Computed values

When GaY$_4$PS$_2$ (space group P2/m, monoclinic) is calculated with HSE06, the formation energy is -1.75 eV/atom.

We ran PBEsol on ordered Zr$_{0.5}$Ti$_{0.5}$As (space group P6$_3$mc, hexagonal) and found that its bulk modulus is 129 GPa.

We ran r2SCAN on Tl3GaP4 (space group Pm) and found that its volume is 25.6 Å³/atom.

When WNb$_2$B$_6$ (space group R$\bar{3}$m, rhombohedral) (lattice fixed to that of Mo$_2$WB$_6$) is calculated with PBEsol+DMFT, the largest lasting moment of a d shell in the paramagnet is 0.079 μB, the largest instantaneous moment of a d shell is 1.675 μB and the mass enhancement of the quasiparticles is 1.037.

We ran r2SCAN on Sc$_4$AsP$_2$Te (space group Cmmm, orthorhombic) and found that its elastic Debye temperature is 446.7 K.

When W6AlGa2C3 (space group Cm) is calculated with SevenNet-0 (machine-learned potential), the volume is 13.4 Å³/atom.

When Al$_2$Zn$_2$La (space group I4/mmm, tetragonal) is calculated with r2SCAN, the formation energy is -0.51 eV/atom.

We ran RS-DDH on AlIn$_2$P$_2$As (space group P3m1, trigonal) (+0.5% (0001) biaxial strain) and found that its calculated smallest direct gap is 1.542 eV.

When ordered Cu$_5$Sn$_{0.5}$Ge$_{0.5}$ (space group C2/m, monoclinic) is calculated with HSE06, the volume is 13.0 Å³/atom.

We ran LDA on Ru$_2$HfSb$_2$ (space group I4/mmm, tetragonal) and found that its lowest optical phonon at the zone centre (negative if imaginary) is 30.13 cm⁻¹.

We ran HSE06 on BaZrS3 (space group Cmmm) and found that its density is 4.250 g/cm³, its mean distance to the nearest neighbour is 2.650 Å, its lattice constant a is 6.920 Å, its lattice constant b is 14.70 Å, its lattice constant c is 4.988 Å and its mean distance from the Zr site to its 6 nearest neighbours is 2.533 Å.

We ran HSE12s on InGa2Al2Sb5 (space group I-4m2) and found that its calculated smallest direct gap is 1.018 eV.

We ran optB86b-vdW on ThBaF$_6$ (space group Fm$\bar{3}$m, cubic) and found that its calculated band gap is 6.37 eV.

We ran PBEsol on NbTaHfSi$_6$ (space group P2, monoclinic) and found that its formation energy is -0.62 eV/atom.

When TiCrNaS$_4$ (space group Cm, monoclinic) (pressure: 10 GPa) is calculated with HLE17, the net magnetic moment is 0.43 μB/atom.

When Ge2STe (space group R3m) is calculated with r²SCAN+rVV10, the lattice constant a is 3.977 Å, the lattice constant c is 20.77 Å, the density is 5.340 g/cm³, the mean distance to the nearest neighbour is 2.667 Å, the shortest distance from Te to its first shell of neighbours is 2.770 Å and the longest distance from Te to its first shell of neighbours is 2.770 Å.

We ran PBEsol on Cu$_3$Ba$_2$S$_5$ (space group Cmmm, orthorhombic) and found that its volume is 23.0 Å³/atom.

When CdLiCsTe$_2$ (space group I$\bar{4}$m2, tetragonal) is calculated with PET-OMat-S (machine-learned potential), the formation energy is -0.92 eV/atom.

We ran LDA on BeSe (space group P4$_2$/mnm, tetragonal) and found that its mean electronic relative permittivity is 5.876, its long-wavelength refractive index (mean over directions) is 2.424 and its birefringence (extraordinary less ordinary index) is -0.031. Experimentally, BeSe (F-43m) has an electronic permittivity of 6.1.

When AlMgB$_4$ (space group Immm, orthorhombic) is calculated with SevenNet-l3i5 (machine-learned potential), the formation energy is -0.12 eV/atom.

We ran MACE-MPA-0 (machine-learned potential) on AuIr$_3$ (space group R$\bar{3}$m, rhombohedral) (remark: without LO-TO splitting) and found that its highest zone-center phonon frequency is 154 cm-1.

We ran HSE06 on ZnIr$_2$Ge (space group Fm$\bar{3}$m, cubic) and found that its density of states within about 0.2 eV of the Fermi level is 0.184 states/eV per atom and its mean Fermi velocity is 5.331 10⁵ m/s.

When Hf$_4$O (space group Pm$\bar{3}$m, cubic) is calculated with rev-vdW-DF2, the lowest optical phonon at the zone centre (negative if imaginary) is 114.6 cm⁻¹.

We ran HSE06 on AlNbZr (space group P6$_3$/mmc, hexagonal) and found that its calculated band gap is 0.00 eV.

When ordered Ga$_{0.5}$Al$_{0.5}$O (space group R$\bar{3}$m, rhombohedral) (uniaxial strain ε = -1.2% along [1$\bar{1}$00]) is calculated with AM05, the density of states within about 0.2 eV of the Fermi level is 0.019 states/eV per atom, the energy relative to the unstrained cell is 1.579 meV/atom and the uniaxial stress, positive in tension is -3.813 GPa.

When ordered Sn$_{0.6}$Si$_{0.4}$ (space group R$\bar{3}$m, rhombohedral) is calculated with optB88-vdW, the formation energy is 0.14 eV/atom.

We ran PBEsol on MoNbN (space group P4/nmm, tetragonal) (+1% (001) biaxial strain) and found that its lowest optical phonon at the zone centre (negative if imaginary) is 139.8 cm⁻¹.

We ran mBEEF on Ni$_2$ZrMg (space group Immm, orthorhombic) and found that its density of states within about 0.4 eV of the Fermi level is 0.711 states/eV per atom.

When BaAsO3 (space group R3m) is calculated with r2SCAN, the mean electron effective mass is 0.49 m_e.

We ran PBEsol on GaLaInCa (space group F$\bar{4}$3m, cubic) and found that its bulk modulus is 48 GPa.

When MnTiBaP$_2$O (space group Pmmm, orthorhombic) is calculated with BEEF-vdW, the net magnetic moment is 0.51 μB/atom.

When LaYBi2 (space group R-3m) is calculated with HSE12, the density of states within about 0.2 eV of the Fermi level is 0.080 states/eV per atom, the shear modulus (Hill average) is 33.31 GPa, the Young's modulus (Hill average) is 83.25 GPa, the elastic constant C11 is 97.94 GPa, the elastic constant C12 is 28.71 GPa and the elastic constant C13 is 40.17 GPa.